DFT results

Neutral V_Sn in Cs2SnBr4I2 in I4/mmm (36-atom cell) was studied in DD-r2SCANH, where its calculated largest eigenvalue gap in the neighborhood of the Fermi level equals 2.417 eV and its calculated electronic gap between occupied and empty levels equals 2.417 eV. When Cs2SnBr4I2 (alloy, Fm-3m) is measured, the band gap is 1.63 eV (film, from diffuse reflectance spectra). Within r2SCAN+D3(BJ)-ATM, a K2SrCd2O4(010) slab in C2/m (3.7 Å film) is found to have a surface energy of 0.68 J/m2. Within LDA, a Mg2Ir3Zn3(010) slab in Amm2 (11.8 Å film) is found to have a DOS within ~0.2 eV of EF of 0.484 states/eV per atom. Within HSE06, the (110) surface of Sc6S5 in C2/m (15.5 Å film) is found to have a work function φ of 2.92 eV. Within SG4, a NbNiAs(001) slab in Pnma (14.4 Å film) is found to have a DOS within ~0.2 eV of EF of 0.550 states/eV per atom. Within PBEsol, the (10-10) surface of In3Ga4Ge2 in P-62m (6.3 Å film) (remark: doubtful) is found to have a work function φ of 4.13 eV. Within HSE06, the (100) surface of BaSrSi in Pnma (16.8 Å film) is found to have a calculated minimum direct energy gap of 0.460 eV. Within HSE06, the (110) surface of Rb2PtH6 in Fm-3m (11.9 Å film) is found to have a surface energy of 0.19 J/m2. a Ti3Pt3Ge2Si(100) slab in Imm2 (6.2 Å film) was studied in PBEsol, where its surface energy equals 2.21 J/m2. Zn_Mg in MgTiFe4 in F-43m (1 in 4) was studied in r2SCAN (remark: doubtful), where its substitution energy equals -0.09 eV. Within mBJ, Cs2Sr4BiSbO10 in C2/m is found to have a median optical excitation energy of 9.845 eV. ScNiSn in P-62m was studied in r2SCAN, where its average volume per atom equals 17.6 A^3/atom. As measured, ScNiSn (Pnma) has a volume of 18.03 Å³/atom (diffraction). Within HSE06, a Rh2Sn(110) slab in Pnma (6.7 Å film) (remark: doubtful: it includes the strain energy of another functional's geometry) is found to have a surface energy of 1.76 J/m2. β-cesium tin tribromide was studied in PBEsol, where its calculated Eg equals 0.41 eV. Rh_Zn in chalcopyrite zinc silicon diphosphide in I-42d (1 in 8) was studied in WC (remark: doubtful), where its net μ_spin per cell equals 0.183 μ_B and its maximum local spin moment equals 0.053 μ_B. Within PBEsol+DMFT, TiSn2S6 in P-31m is found to have a maximum long-time d-shell magnetic moment in the paramagnetic phase of 0.000 μ_B and a maximum equal-time d-shell moment of 1.385 μ_B. Within r2SCAN+SOC, Cs4CaF5 in I4/m is found to have a DOS within ~0.4 eV of EF of 0.151 states/eV per atom. The (001) surface of ZrPtGa2 in Pnma (9.8 Å film) was studied in vdW-DF3-opt2, where its calculated Eg equals 0.00 eV. Within WC, a (001) thin film of Au2Al (about 11 Å thick, with Zn for the outermost Au) is found to have a calculated Eg of 0.00 eV. Within r2SCAN+D3(BJ), AsP3Te6 in Cm is found to have a bulk elastic modulus of 27 GPa. Neutral V_Te (site 6 of 6) in Mg2BeCd3Te6 in P3m1 (48-atom cell) was studied in r2SCAN, where its calculated largest eigenvalue gap in the neighborhood of the Fermi level equals 0.803 eV and its calculated electronic gap between occupied and empty levels equals 0.803 eV. Within HSE06, neutral Nb_Ru in NbRuPt2 in P4/mmm (32-atom cell, from the pure elements) (remark: doubtful: it includes the strain energy of another functional's geometry) is found to have a defect formation energy of -0.06 eV. Neutral Ti_Mo (site 2 of 2) in TiMo3Te8 in Cm (24-atom cell) was studied in r2SCAN+rVV10, where its DOS within ~0.4 eV of EF equals 0.433 states/eV per atom. The (10-10) surface of Au2Cu3In in P-62m (17.0 Å film) was studied in r2SCAN, where its work function φ equals 4.80 eV. a NiAgAl3(11-20) slab in R3m (8.5 Å film) was studied in HSE06, where its work function φ equals 4.10 eV. Within HSE06, a Cd4S3Se(110) slab in Pmn2_1 (10.9 Å film) is found to have a surface energy of 0.35 J/m2. Within r2SCAN+SOC, Ga substituting for Al (next to 8 Al, 3 Mo and 1 W) in WMo2Al8 in C2/m (1 in 24) is found to have a substitution energy of 0.29 eV. YCuS2 in Pnma was studied in HSE06, where its calculated largest eigenvalue gap in the neighborhood of the Fermi level equals 2.689 eV and its calculated electronic gap between occupied and empty levels equals 2.689 eV. Within WC, TiRh3 in Pm-3m is found to have a DOS within ~0.4 eV of EF of 0.908 states/eV per atom. Within r2SCAN, a Mg3VRh4(110) slab in P4/mmm (8.6 Å film) is found to have a work function φ of 4.36 eV. CaRhGeSi2 in I4mm was studied in PBEsol, where its average volume per atom equals 17.6 A^3/atom. Neutral Pd_Al (10-fold site) in SrPd4Al8 in C2/m (26-atom cell, from the pure elements) was studied in PBEsol, where its defect formation energy equals -0.25 eV.